Measurements on SV (P63/mmc) find a volume of 14.21 Å³/atom (diffraction). SV in P6̄m2 was studied in PET-OMat-S (machine-learned potential), where its volume equals 13.3 Å³/atom. LuO₄W in P2/c (under an applied pressure of 10 GPa) was studied in BEEF-vdW, where its volume equals 11.6 Å³/atom.